First-principles data

## Sr5Se4Te (space group I4/m)
HSEsol results
computed smallest direct gap: 3.164 eV
hole mass (harmonic mean over directions): 0.415 m_e

## ZrSnS4 (space group C2/c)
HSE06+D3 results
computed smallest direct gap: 1.893 eV
hole mass (harmonic mean over directions): 0.975 m_e

## Y2Sc3GaN6 (100) surface (space group C2/m), 6.9 Å thick
vdW-DF2 results
computed smallest direct gap: 0.816 eV

## BaBePH (space group P3m1), (11-20) surface, 9.9 Å film
vdW-DF3-opt1 results
computed smallest direct gap: 1.587 eV

## HgSnSe (11-20) surface (space group P3m1), 10.3 Å thick
r2SCAN meta-GGA results
computed smallest direct gap: 1.070 eV

## Rb2K2BeAs2 (11-20) surface (space group R-3m), 11.4 Å thick
HSE06 hybrid DFT results
computed smallest direct gap: 0.992 eV

## Bi2O2Se (space group C2/c), (100) surface, 12.4 Å film
BEEF-vdW results
computed smallest direct gap: 1.704 eV

## RuIr2Cu2Al4 (space group I-4m2), (100) surface, 4.0 Å film
HSE12s results
remark: doubtful
computed smallest direct gap: 0.230 eV

## CsRbHCl (space group R3m)
DFT (PBEsol) results
computed smallest direct gap: 3.396 eV

## PbSn2Te3 (space group Immm), (010) surface, 15.9 Å film
rev-vdW-DF2 results
computed smallest direct gap: 0.466 eV

## Sr2CdTeO6 (space group C2/m), (010) surface, 11.5 Å film
HSEsol results
computed smallest direct gap: 2.872 eV
lab value: bulk Sr2CdTeO6 (P21/c): band gap = 3.8 eV (powder, diffuse reflectance)

## Ga4BNP4 (010) surface (space group Cm), 3.6 Å thick
WC results
computed smallest direct gap: 1.845 eV

## MgCd2HgTe4, thin (11-20)-oriented layer, ≈9 Å thick, Te → S substitution at the outermost Te sites
HSEsol results
computed smallest direct gap: 1.670 eV

## GaAl2N3 (010) surface (space group Cc), 9.4 Å thick
DFT (PBEsol) results
computed smallest direct gap: 2.421 eV
lab value: GaAl2N3 (alloy, P63mc): band gap = 4.87 eV (film, optical transmittance and reflectance)

## HfSHBr (space group R3m), sheet, 2 layers
DFT-LDA results
computed smallest direct gap: 0.670 eV

## KICl2 (001) surface (space group C2/c), 8.7 Å thick
SG4 results
computed smallest direct gap: 2.704 eV